Experiment gives TiC (Fm-3m) a volume of 10.13 Å³/atom (diffraction). With PET-MAD-S 1.6+D3(BJ) (machine-learned potential), we obtain for B3 TiC a volume of 13.0 Å³/atom.